Ir8Ni3 (space group C2/m) by PET-OMat-S (machine-learned potential) -> atomic volume 13.6 Å3/atom
B2In2P3Sb (space group R3m) by PET-MAD-S 1.6 (machine-learned potential) -> atomic volume 20.1 Å3/atom
AgCu2GaTe4 (space group Fmm2) by PET-OMat-S (machine-learned potential) -> atomic volume 28.2 Å3/atom
CoCuSe4Sn (space group Imma) by HSE06 -> atomic volume 20.9 Å3/atom
NbLi7 (space group Fm-3m) by PET-OMat-S (machine-learned potential) -> atomic volume 18.8 Å3/atom
Co2O3 (space group Ia-3) by r2SCAN -> atomic volume 8.7 Å3/atom
Ba5SSe4 (space group Immm) by HSE06 -> atomic volume 35.7 Å3/atom
Cs3H2F (space group Fmmm) by SevenNet-0 (machine-learned potential) -> atomic volume 32.2 Å3/atom
AlAsIn5P7 (space group R3m), (0001) plane strained biaxially by -3% by r2SCAN -> atomic volume 23.5 Å3/atom
corundum-type O3V2 (space group R-3c), (11-20) plane strained biaxially by -0.5% by r2SCAN -> atomic volume 10.0 Å3/atom; vs measured: unstrained O3V2 (R-3c): volume 9.88 Å³/atom (diffraction)
Mg3Zn3S5Se (space group P1), +1.2% uniaxial strain along [100] by PET-OMAD-S (machine-learned potential) -> atomic volume 21.4 Å3/atom
Ti2FePdSb2 (space group I-42d), at 5 GPa by r2SCAN -> atomic volume 17.6 Å3/atom
C3GePb8 (space group P3m1) by r2SCAN+rVV10 -> atomic volume 26.1 Å3/atom
Ba3O6Pd2Sr (space group C2) by r2SCAN -> atomic volume 16.9 Å3/atom
NbIrCo2 (space group Amm2) by r2SCAN -> atomic volume 12.9 Å3/atom
CaGaPbPt2 (space group P4/nmm), (001) plane strained biaxially by -1.6% by PET-MAD-S 1.6 (machine-learned potential) -> atomic volume 21.1 Å3/atom
BaCu2Se2 (space group Pnma) by LDA -> atomic volume 20.3 Å3/atom; vs measured: volume 21.75 Å³/atom (diffraction)
BeLiP (space group P6_3/mmc) by PBEsol -> atomic volume 13.6 Å3/atom; vs measured: BeLiP (P4/nmm): volume 13.15 Å³/atom (diffraction)
Fe4ReV (space group F-43m) by PBEsol -> atomic volume 11.3 Å3/atom
Mg2Hg3SSe4 (space group R3m) by PBEsol -> atomic volume 27.2 Å3/atom
CaGeZn (space group P6_3/mmc) by r2SCAN+SOC -> atomic volume 21.6 Å3/atom
CaOS (space group Imm2) by AM05 -> atomic volume 18.0 Å3/atom
BCdCl2O3RbZn (space group R3), P = 0.5 GPa by HSE06 -> atomic volume 23.5 Å3/atom
FeIr4Cd3 (space group P4/mmm) by MACE-MPA-0 (machine-learned potential) -> atomic volume 16.2 Å3/atom
O7PbTi3 (space group P2_1/m) by PET-MAD-S 1.6 (machine-learned potential) -> atomic volume 12.1 Å3/atom
Rb2BaSiSe4 (space group I-42m) by PBEsol -> atomic volume 35.5 Å3/atom
O4SnSr2 (space group P4_2/ncm) by rigid-ion Morse (force field) (remark: doubtful) -> atomic volume 15.0 Å3/atom
Bi3In4SbSn4 (space group P-43m), P = 1 GPa by PBEsol -> atomic volume 31.5 Å3/atom
Ge2SeSn2Te3 (space group Pm) by r2SCAN+rVV10 -> atomic volume 29.2 Å3/atom
Ti2Mn2Co2GaAl (space group P-4m2) by PBEsol -> atomic volume 12.1 Å3/atom
In7AlN8 (space group Cm), at 8 GPa by r2SCAN -> atomic volume 14.2 Å3/atom
CSi3Sn4 (space group Amm2) by PET-MAD-S 1.6 (machine-learned potential) -> atomic volume 24.2 Å3/atom